[r2SCAN] trigonal Y2Pd6Sb3 (P31m): density of states within about 0.4 eV of the Fermi energy = 0.426 states/eV per atom
[WC] KLiS (P63/mmc), (11-20) surface, 10.4 Å film (remark: doubtful: it includes the strain energy of another functional's geometry): surface formation energy = 0.50 J/m2
[PBEsol] TaRh7 (Fm-3m), Ru substituting for Rh (next to 12 Rh), 1 in 28: substitutional energy = -0.12 eV
[rSCAN] C15 NbCr2 (remark: doubtful: it includes the strain energy of another functional's geometry): enthalpy of formation = 0.16 eV atom⁻¹ [measured: formation enthalpy -8.701 kJ/mol (drop solution calorimetry)]
[HSE06] trigonal AcCoOsO6 (P312), V(O)^× defect, calculated in a cell of 27 atoms: density of states within about 0.4 eV of the Fermi energy = 0.018 states/eV per atom, net spin magnetization integrated over the cell = 8 μ_B, max. atomic spin moment m_s = 1.646 μ_B
[r2SCAN] monoclinic Sc2Au2Zn3(100) slab (C2/m), 4.4 Å thick: surface formation energy = 1.36 J/m2
[vdW-DF3-opt1] hexagonal GaAl2C (P63/mmc): density of states within about 0.4 eV of the Fermi energy = 0.250 states/eV per atom
[GW (G0W0 from r²SCAN)] low cristobalite (SiO2), Si(i)^× defect, calculated in a cell of 24 atoms: computed gap between the highest occupied and lowest unoccupied levels = 4.036 eV